DFT results

When Ba3CrAs3 (space group Cmce, no. 64) is calculated with DFT (PBE), the largest atomic spin magnetic moment is 2.900 Bohr magnetons. When CoCu3Al5 (space group P2/m, no. 10) (at 6 GPa) is calculated with DFT (PBE) (remark: doubtful), the largest atomic spin magnetic moment is 0.231 Bohr magnetons. When PbMnSe2 (space group I41/amd, no. 141) is calculated with DFT (PBE), the largest atomic spin magnetic moment is 4.277 Bohr magnetons. When an isolated sheet of VTe2 (ε_biax = +1% in plane) is calculated with hybrid DFT (HSE06) (remark: doubtful), the largest atomic spin magnetic moment is 1.764 Bohr magnetons. We ran PW91 on rhombohedral Cr2S3 (space group R-3) and found that its largest atomic spin magnetic moment is 2.497 Bohr magnetons. Measurements on it find an ordered moment of 1.82 μB (β, for Cr, 4.2 K, Cr III site). When CrVO4-type FeVO4 is calculated with revTPSS (remark: not the ground state), the largest atomic spin magnetic moment is 4.013 Bohr magnetons. In experiments on FeVO4 (P-1), the ordered moment is 4.51 μB (for Fe, the largest of three sites, along the ellipse's major axis, at 2 K, by neutron diffraction). When MnSeO4 (space group Cmcm, no. 63) (spin-polarized, FM) is calculated with PBE+U, the largest atomic spin magnetic moment is 4.123 Bohr magnetons. Experiment gives MnSeO4 (α, NiSO4 type, Cmcm) an ordered moment of 4.76 μB (for Mn, 5 K, neutron diffraction). When Sr2Mn2O5 (space group Pbam, no. 55) ((010) in-plane biaxial strain of -0.75%) is calculated with DFT (r2SCAN) (remark: not the ground state), the largest atomic spin magnetic moment is 3.632 Bohr magnetons, the strain energy Es is 1.343 meV/atom and the average of the two in-plane principal stresses (tension taken as positive) is -1.942 GPa. Measurements on Sr2Mn2O5 (Pbam) find an ordered moment of 3.44 μB (for Mn, at 20 K, by neutron diffraction, on a powder). We ran DFT (r2SCAN) on MnSe (space group P63/mmc, no. 194) (+0.5% uniaxial strain parallel to [0001]) and found that its largest atomic spin magnetic moment is 4.221 Bohr magnetons, its strain energy Es is 0.068 meV/atom and its longitudinal stress in uniaxial tension (+) or compression (−) is 0.571 GPa. We ran DFT (PBEsol) on Cs2MnTe2 (space group Ibam, no. 72) and found that its largest atomic spin magnetic moment is 4.073 Bohr magnetons. We ran PBE+U on Ba4EuGa5Pb (space group Amm2, no. 38) and found that its largest atomic spin magnetic moment is 6.770 Bohr magnetons. We ran PBE+U on Eu2FeB4 (space group Ibam) and found that its largest atomic spin magnetic moment is 6.710 Bohr magnetons.